First-principles data

* MgSiO3 post-perovskite in Cmcm, Rh substituting for Mg, 1 in 12: mTASK net μ<sub>spin</sub> per cell 0.998 μ_B, maximum atom-resolved spin moment 0.810 μ_B
* Mo2As2P in Cm: DFT (r2SCAN) mean bond length at the P site for 4-fold coordination 2.455 Å, mean bond length at the As site for 4-fold coordination 2.533 Å
* Ag1 Br1 Cl1 in Cm, #8, free-standing 2D crystal, 2 layers thick: HISS (remark: doubtful) workfunction 7.01 eV
* Ge3 Mo4 Si5 in P4mm, #99: DFT (r2SCAN) unit cell dimension a 3.246 Å, cell length c 15.92 Å
* Mn1 O4 Ti1(100) in I-4m2, #119, 5.6 Å slab: DFT (PBEsol) total magnetic moment per atom 0.50 μB per atom
* Al4 Co1 Fe3 Mn4 in I4mm, #107: DFT (r2SCAN) (remark: doubtful: the cell isn't fully relaxed) formation energy from the elements -0.20 eV atom⁻¹
* Zr2CuAs4 in P-4m2: DFT (PBEsol) average DOS within approximately ±0.4 eV of the Fermi level 0.273 states/eV per atom
* Ba4Hg2As3P in Cm: hybrid DFT (HSE06) mixing energy relative to Ba<sub>2</sub>HgAs<sub>2</sub> and Ba<sub>2</sub>HgP<sub>2</sub> in the Cmc21 structure -2.345 meV/atom
* Ba2 Ca1 Sr1 in R3m, #160: DFT (r2SCAN) average volume per atom 57.0 Å³ per atom
* lanthanum fluorosulfide in P-6m2, #187: HSE12s calculated minimum direct energy gap 2.580 eV [expt.: LaSF (P4/nmm): optical gap = 2.8 eV (at an unstated temperature)]
* Ca3 In1 N3 in P6<sub>3</sub>/m, #176: hybrid DFT (HSE06) calculated minimum direct energy gap 1.800 eV
* Ba3 Ge16 Ir4 in Fmmm, #69, Sr substituting for Ba (Sr<sub>Ba</sub>) (18-fold site), 1 out of 6: hybrid DFT (HSE06) average DOS within approximately ±0.4 eV of the Fermi level 0.353 states/eV per atom
* NiPt in I41/amd, (001) surface, 7.6 Å film: hybrid DFT (HSE06) (remark: doubtful) workfunction 4.93 eV
* Cd3 S3 Se1 Zn1(010) in Cm, #8, 4.1 Å slab: optB88-vdW (remark: doubtful: it includes the strain energy of another functional's geometry) surface formation energy 0.42 J/m²
* Bi1 La1 Rb2 S4 in P2/m, #10, Ca substituting for La (Ca<sub>La</sub>), 1 out of 4: r2SCAN+rVV10 calculated largest energy gap near the Fermi level 2.271 eV, calculated HOMO-LUMO gap 0.000 eV
* HoNi2Ge2 in I4/mmm, (100) surface, 4.0 Å film: DFT (PBEsol) (remark: not the ground state) surface formation energy 1.45 J/m²
* Ir3 Sc2 Y1(110) in P4/mmm, #123, 6.8 Å slab: DFT (r2SCAN) avg. NN distance r<sub>NN</sub> 2.764 Å, slab thickness d between the centres of the outermost atoms 5.121 Å, shortest interatomic distance d<sub>min</sub> 2.677 Å
* Sc3AsTe in P21/m, Bi substituting for Sc (12-fold site), 1 in 18: optB88-vdW (remark: doubtful: it includes the strain energy of another functional's geometry) ΔE<sub>sub</sub> 0.69 eV
* Ge1 Sc4 Sn1 Te8 in C222, #21: DFT (PBEsol) (remark: doubtful: it relaxed to a cell whose proportions differ from the given one's by over 8%) mixing energy relative to GeSc<sub>2</sub>Te<sub>4</sub> and SnSc<sub>2</sub>Te<sub>4</sub> in the I-4m2 structure -2.131 meV/atom
* PbMn2Br6, I substituting for Br (next to 3 Mn) in a sheet, 1 in 18: DFT (r2SCAN) E<sub>vac</sub> − E<sub>VBM</sub> 6.58 eV
* CaNi2In2 in C2/m, (010) surface, 11.9 Å film: DFT (r2SCAN) avg. NN distance r<sub>NN</sub> 2.558 Å, slab thickness d between the centres of the outermost atoms 10.16 Å, shortest interatomic distance d<sub>min</sub> 2.324 Å
* Ba3Au in Cmcm, (110) surface, 8.4 Å film: r2SCAN+rVV10 workfunction 2.36 eV
* Co6 Hf1 Zn5(010) in Cmmm, #65, 6.1 Å slab: DFT (r2SCAN) spin polarization around the Fermi energy -29.14 %, maximum atom-resolved spin moment 1.542 μ_B
* SrCrF6 in R-3m, (11-20) surface, 7.1 Å film: MACE-MPA-0 (machine-learned potential) surface formation energy 0.00 J/m²